{"formula": "InBiSb4Te9", "sg": "Cm", "case": "two-dimensional crystal, 2 layers thick", "xc": "PBE+D3(BJ)", "remark": "doubtful", "electron affinity [eV]": 4.64}
{"formula": "Sb2SeTe2(010)", "sg": "Pm", "case": "10.5 Å thick", "xc": "rSCAN", "electron affinity [eV]": 4.70}
{"formula": "Y2OTe2(11-20)", "sg": "P-6m2", "case": "4.0 Å thick", "xc": "GGA-PBE", "electron affinity [eV]": 3.49}
{"formula": "GeCrTe3", "sg": "R-3", "case": "two-dimensional crystal, 2 layers thick", "xc": "HSE", "electron affinity [eV]": 4.29}
{"formula": "wurtzite gallium mononitride(10-10)", "sg": "P63mc", "case": "8.3 Å thick", "xc": "GGA-PBEsol", "electron affinity [eV]": 4.10, "measured": "electron affinity 4.06 eV ((10-10) face, scanning tunnelling spectroscopy in vacuum)"}
{"formula": "zinc tungsten oxide", "sg": "C2/c", "case": "two-dimensional crystal, 1 monolayer", "xc": "HSE06@PBE", "electron affinity [eV]": 3.52}
{"formula": "AlBAs2(11-20)", "sg": "R3m", "case": "9.3 Å thick", "xc": "HSE", "electron affinity [eV]": 4.23}
{"formula": "Zn2HgCdS4(11-20)", "sg": "P3m1", "case": "7.9 Å thick", "xc": "r²SCAN", "electron affinity [eV]": 4.00}
{"formula": "β-GaAlO3", "sg": "C2/m", "case": "(100) surface, 17.7 Å film", "xc": "GGA-PBEsol", "electron affinity [eV]": 4.06}
{"formula": "Sc2YN3(001)", "sg": "Cmcm", "case": "11.7 Å thick", "xc": "BLYP", "electron affinity [eV]": 2.80}
{"formula": "cadmium dibromide", "case": "two-dimensional crystal", "xc": "HSE", "electron affinity [eV]": 3.53}
{"formula": "ordered InP0.4As0.6(11-20)", "sg": "R3m", "case": "8.6 Å thick", "xc": "PBE+D3(BJ)", "electron affinity [eV]": 3.85}
{"formula": "w-aluminium nitride(10-10)", "case": "16.2 Å thick", "xc": "GGA-PBEsol", "electron affinity [eV]": 2.93, "measured": "AlN (P63mc): electron affinity 1.9 eV"}
{"formula": "lithium zirconium nitride(10-11)", "sg": "P-3m1", "case": "10.0 Å thick", "xc": "HSE06@PBE", "electron affinity [eV]": 1.81}
{"formula": "ordered Ge0.5Si0.5O2(010)", "sg": "Cmmm", "case": "6.1 Å thick", "xc": "PBE+D3(BJ)", "electron affinity [eV]": 5.55}
{"formula": "PbSnSTe", "sg": "R3m", "case": "(11-20) surface, 6.5 Å film", "xc": "GGA-PBE", "electron affinity [eV]": 3.82}
{"formula": "Bi2Te2Se", "sg": "R-3m", "case": "two-dimensional crystal, 1 monolayer", "xc": "LDA", "electron affinity [eV]": 4.67}
{"formula": "Al2NP", "sg": "R3m", "case": "(11-20) surface, 3.4 Å film", "xc": "r²SCAN", "electron affinity [eV]": 2.99}
{"formula": "stishovite (SiO2)", "sg": "P42/mnm", "case": "(001) surface, 12.1 Å film", "xc": "PBEsol+D3", "electron affinity [eV]": 4.07, "measured": "SiO2 (amorphous): electron affinity 0.9 eV (298 K)"}
{"formula": "ordered Si0.5Ge0.5(010)", "sg": "Imm2", "case": "film thickness: 5.9 Å, termination: H", "xc": "HSE06@PBE", "electron affinity [eV]": 2.95}
{"formula": "InAlPAs", "sg": "R3m", "case": "(11-20) surface, 10.1 Å film", "xc": "r²SCAN", "electron affinity [eV]": 4.28}
{"formula": "ZnGeCl6", "case": "Ge_Zn^{0} center in a sheet, 32 atoms per supercell", "xc": "HSE03", "electron affinity [eV]": 4.89}
{"formula": "polar orthorhombic zirconium(IV) oxide(100)", "case": "5.3 Å thick", "xc": "GGA-PBEsol", "electron affinity [eV]": 3.75, "measured": "ZrO2 (phase not stated): electron affinity 2.07 eV"}
{"formula": "Cd4I3Br3Cl2", "case": "sheet", "xc": "r2SCAN+D3(BJ)", "remark": "doubtful", "electron affinity [eV]": 3.61}